DFT results

## CoNiAl₂ [Cmmm, no. 65]
GGA-PBEsol results
remark: without LO-TO splitting
top optical phonon: 387 cm-1

## Pb2ZrHfO6 [Pm]
GGA-PBEsol results
volume: 14 Å³/atom

## rock-salt NaF
PBEsol0 results
computed band gap: 9.3 eV
lab value: band gap = 11.6 eV (NaCl structure)

## Zr₂HfCN₂ [I4/mmm, no. 139]
GGA-PBE results
density of states within about 0.2 eV of the Fermi level: 0.254 states/eV per atom

## MgZn₄S₅ [R3m, no. 160], -2.4% [112̄0] uniaxial strain
r²SCAN results
volume: 20 Å³/atom

## GaAl₄P₄As [R3m, no. 160], at 6 GPa
DFT-LDA results
mean electron mass: 0.31 m_e

## antifluorite Mg₂Sn [Fm3̄m, no. 225]
GGA-PBE results
volume: 26 Å³/atom
lab value: volume = 25.80 Å³/atom (diffraction)

## hexagonal Laves phase HfFe₂, +0.75% [0001] uniaxial strain
GGA-PBE results
volume: 14 Å³/atom

## HfZrO₄ [Cmmm, no. 65]
GGA-PBEsol results
density: 7.368 g/cm³
mean distance to the nearest neighbour: 2.080 Å
lattice constant a: 6.827 Å
lattice constant b: 6.842 Å
lattice constant c: 3.220 Å
shortest distance from Zr to another atom: 2.094 Å

## InGaAlP3 [Imm2]
GGA-PBE results
lowest optical phonon at the zone centre (negative if imaginary): 75.51 cm⁻¹
mean electronic relative permittivity: 10.00
long-wavelength refractive index (mean over directions): 3.162

## TiNbCu₆ [Pmm2, no. 25]
r²SCAN results
density: 8.401 g/cm³
mean distance to the nearest neighbour: 2.523 Å
lattice constant a: 4.279 Å
lattice constant b: 5.542 Å
lattice constant c: 4.351 Å
mean distance from the Nb site to its 12 nearest neighbours: 2.652 Å

## In₂Ga₃As₅ [Imm2, no. 44], under biaxial strain of -1.6% in the (001) plane
DFT-LDA results
volume: 24 Å³/atom

## Bi₂Te₂Se, nanosheet, biaxial in-plane strain ε = +3%
GGA-PBE results
mean electron mass: 0.09 m_e

## NiAl₂ [Fm3̄m, no. 225], in the AuAl₂ lattice
GGA-PBEsol results
density of states within about 0.2 eV of the Fermi level: 0.497 states/eV per atom
mean Fermi velocity: 8.323 10⁵ m/s
shear modulus (Hill average): 36.57 GPa
Young's modulus (Hill average): 86.78 GPa
elastic constant C11: 93.59 GPa
elastic constant C12: 22.39 GPa

## In₂SeS [Amm2, no. 38]
DFT-LDA results
remark: doubtful: it includes the strain energy of another functional's geometry
energy relative to the Pm order: 3.263 meV/atom

## TaNb₅C₆ [Pmm2, no. 25]
PET-OMAD-S (machine-learned potential) results
lowest optical phonon at the zone centre (negative if imaginary): 110.8 cm⁻¹

## yavapaiite-type BaGeP₂O₈, -1% [100] uniaxial strain
CHGNet 0.3.0 (machine-learned potential) results
volume: 14 Å³/atom
lab value: unstrained BaGeP2O8 (C2/m): volume = 12.95 Å³/atom (293 K, diffraction)

## Pb₂TiSnO₆ [Pmm2, no. 25]
GGA-PBEsol results
lattice constant a: 3.998 Å
lattice constant b: 7.935 Å
lattice constant c: 4.146 Å
density: 8.548 g/cm³
mean distance to the nearest neighbour: 2.048 Å
shortest distance from O to its first shell of neighbours: 1.775 Å

## Li₂AgSn [F4̄3m, no. 216]
GGA-PBEsol results
lowest optical phonon at the zone centre (negative if imaginary): 127.4 cm⁻¹

## ScInN₂ [C2/m, no. 12]
DFT-LDA results
mean electron mass: 0.44 m_e

## RbPb₂AsBr₂ [P6̄m2, no. 187]
GGA-PBE results
energy of formation: -0.9 eV/atom

## Ni₃Fe [C2/m, no. 12]
MACE-MPA-0 (machine-learned potential) results
volume: 11 Å³/atom
lab value: Ni3Fe (Pm-3m): volume = 11.14 Å³/atom (diffraction)

## Ti₄Co₇Ge₃Si₃ [R3m, no. 160], under biaxial strain of -2% in the (0001) plane
PET-OMat-S (machine-learned potential) results
volume: 12 Å³/atom

## Li₄H₄SeSO₁₀ [P1, no. 1], +1% [100] uniaxial strain
GGA-PBEsol results
lattice constant a: 4.902 Å
lattice constant b: 5.532 Å
lattice constant c: 8.293 Å
density: 2.337 g/cm³
mean distance to the nearest neighbour: 1.470 Å
shortest distance from Li to its first shell of neighbours: 1.922 Å